Simulation summary

| compound | space group | system | theory | remark | result | lab value |
|---|---|---|---|---|---|---|
| MgZnSc4O8 | F-43m, no. 216 | -2.4% strain applied along the [001] axis | GLLB-SC | - | conduction-band effective mass 0.58 m₀ | - |
| Fe2CoNi | P2/m | - | DFT-PBE | - | mean atomic volume 11.3 A^3/atom | - |
| B2 NiAl | Pm-3m | - | DFT-PBE | - | mean atomic volume 12.1 A^3/atom | volume = 11.96 Å³/atom (diffraction) |
| In6TeSSe4 | - | atomically thin sheet, +0.8% in-plane uniaxial strain perpendicular to the shortest lattice vector | DFT-r2SCAN | - | a-axis length 4.056 Å; lattice parameter b 21.21 Å; mean NN distance 2.642 Å; thickness between the outermost atoms 5.597 Å; min. S–1NN distance 2.539 Å; maximum first-shell S–neighbour separation r_max 2.555 Å | - |
| Bi3SbTe6 | R3m | +1% biaxial strain in the (001) plane | PBE+D3(BJ) | doubtful: the gap is so narrow that the bands may be crossed or inverted | calculated E_gap 0.12 eV | - |
| ZrVCo | Amm2, no. 38 | - | DFT-PBE | - | mean atomic volume 15.1 A^3/atom | - |
| Ga3Al2N5 | R3m | +1.5% biaxial strain in the (0001) plane | r2SCAN+rVV10 | - | conduction-band effective mass 0.22 m₀ | - |
| Ge2Bi3SbTe8 | - | sheet, +3% biaxial strain in its plane | DFT-r2SCAN | - | calculated minimum vertical band gap 1.063 eV | - |
| In2GaAl3N6 | Cm, no. 8 | +1.5% biaxial strain in (001), no Poisson relaxation | PET-MAD-S 1.6 (machine-learned potential) | - | E_strained − E_unstrained 7.097 meV per atom; mean biaxial stress (tension positive) 6.040 GPa | - |
| Mg2CdWTe6 | Pmmn, no. 59 | - | PET-OMAD-S (machine-learned potential) | - | mean atomic volume 31.7 A^3/atom | - |
| Cs4NBr | P-43m, no. 215 | - | DFT-HSE06 | - | calculated E_gap 0.00 eV | - |
| cubic SrZrO3 | - | - | DFT (LDA) | doubtful | orientationally averaged effective hole mass (harmonic average) 1.191 m₀ | - |
| Ti3Co3Ge2Si | P-6, no. 174 | +1.5% biaxial strain in (10-10), no Poisson relaxation | MACE-MPA-0 (machine-learned potential) | - | E_strained − E_unstrained 7.395 meV per atom; mean biaxial stress (tension positive) 5.595 GPa | - |
| Y2MnTiO6 | P4/mmm, no. 123 | - | DFT-PBE | - | enthalpy of formation -2.71 eV/atom | - |
| Ca2ZnP2 | I4/mmm, no. 139 | - | DFT-PBEsol | - | C11 91.36 GPa; C12 31.18 GPa; C13 9.27 GPa; C33 113.9 GPa; C44 -2.43 GPa | - |
| InGaAl2N4 | Cm | - | LAK | - | mean atomic volume 12.2 A^3/atom | - |
| zinc-blende SiGe | F-43m, no. 216 | - | DFT-PBE | without LO-TO splitting | highest Γ-point phonon frequency 399 cm-1 | Si0.5Ge0.5 (diamond-type random alloy, Fd-3m): highest zone-centre phonon = 490 cm⁻¹ (film, 300 K, Raman scattering) |
| Ta3NbO10 | Pm, no. 6 | -3.6% biaxial strain in (010), no Poisson relaxation | HSE06@PBE | - | calculated minimum vertical band gap 4.622 eV | - |
| LiGaSiO4 | C2/m | - | DFT-PBEsol | - | mean atomic volume 9.5 A^3/atom | LiGaSiO4 (R3): volume = 11.64 Å³/atom (diffraction) |
| Zn3SeTe2 | P-3m1, no. 164 | - | SevenNet-l3i5 (machine-learned potential) | - | mean atomic volume 22.5 A^3/atom | - |
| WMoO6 | P4mm | -1.5% biaxial strain in the (001) plane, other dimensions held | PET-MAD-S 1.6 (machine-learned potential) | - | lowest Γ-point phonon frequency excluding acoustic modes (imaginary reported as negative) -133.4 cm-1 | - |
| W4GaS8 | F-43m, no. 216 | - | DFT-PBE | - | mean atomic volume 18.2 A^3/atom | - |
| YScIn2N4 | P-1, no. 2 | - | DFT-PBE | doubtful | orientationally averaged effective hole mass (harmonic average) 0.608 m₀ | - |
| NaCuZnTe2 | P-4m2, no. 115 | - | DFT-PBEsol | - | VRH shear modulus G 8.94 GPa; polycrystalline Young's modulus (Hill) 25.16 GPa; C11 78.43 GPa; C12 23.65 GPa; C13 33.14 GPa | - |
| rock-salt CaO | Fm-3m, no. 225 | - | HSE06@PBE | - | calculated E_gap 5.62 eV | band gap = 7.09 eV (rock-salt) |
| V2C | Fd-3m | - | SevenNet-0 (machine-learned potential) | - | enthalpy of formation -0.46 eV/atom | V2C (phase not stated): formation enthalpy = -147.4 kJ/mol |
| zinc-blende ZnTe | - | - | DFT-PBEsol | - | mean atomic volume 27.8 A^3/atom | volume = 28.08 Å³/atom (diffraction) |
| TaNbC2 | P-6 | - | DFT-PBE | - | a-axis length 5.299 Å; c 6.022 Å; density 10.14 g/cc; mean NN distance 2.167 Å; min. Nb–1NN distance 2.153 Å; maximum first-shell Nb–neighbour separation r_max 2.205 Å | - |
| Nb2Mo2S3Se5 | P3m1, no. 156 | - | PBE+D3(BJ) | - | enthalpy of formation -0.87 eV/atom | - |
| GaAlN2 | P3m1, no. 156 | - | GW (G0W0@PBE) | - | calculated minimum vertical band gap 3.847 eV | - |
| TaAs | Fm-3m, no. 225 | - | DFT-PBE | - | density of states N(E) averaged over approximately E_F ± 0.2 eV 0.761 states/eV per atom; mean Fermi speed 6.271 10⁵ m/s; VRH shear modulus G 46.88 GPa; polycrystalline Young's modulus (Hill) 127.8 GPa | - |
| Co3NiSi8 | R-3m, no. 166 | - | DFT-PBE | - | density of states N(E) averaged over approximately E_F ± 0.4 eV 0.277 states/eV per atom | - |